crystal, symmetry, case, method, remark, computed VBM–CBM gap [eV], measured
CsCaCuSe2, Cmme, -, DD-RSH-CAM, -, 4.27, -
FrLiHgSe2, I-4m2, -, r²SCAN+D3(BJ), -, 1.18, -
Mo2GeSi3, Amm2, -, rev-vdW-DF2, -, 0.00, -
TaMo8, I4/mmm, at 4.5 GPa, HSE06 hybrid DFT, -, 0.00, -
Hg2SnGeP4, I-4, on the lattice of Hg2SnGeAs4, DFT (PBEsol), -, 0.00, -
BaMn2Bi2, I4/mmm, -, DFT (PBEsol), doubtful: the gap is so narrow that the bands may be crossed or inverted, 0.03, -
hcp Al, P6_3/mmc, -, rSCAN, -, 0.00, "Al (Fm-3m): band gap 0 eV (a metal, no gap)"
BeTe, P4_2/mnm, at 2 GPa, RS-DDH, -, 2.67, "BeTe (zincblende, F-43m) at ambient pressure: band gap 2.7 eV"
NbTi2C2N, Amm2, -, DFT (PBEsol), -, 0.00, -
Cu2ZnGeTe4, I-42m, "-4.5% uniaxial strain along [110], other dimensions held", TPSS, -, 0.00, -
LaScIn2O6, R-3, -1.6% uniaxial strain along [11-20], r²SCAN+rVV10, -, 3.38, -
V7Ru, Im-3m, -, HSE06 hybrid DFT, -, 0.00, -
Ba2Ag3P, Pmm2, -, MS0, -, 0.00, -
SnSe2, P2_1, -, N12, -, 1.03, SnSe2 (P-3m1): band gap 1.03 eV (n-type)
Sr2CaS3, P-3m1, -, HISS, -, 3.87, -
Ag2Br3Cl, Pm, -, HSE06+D3(BJ), -, 0.00, -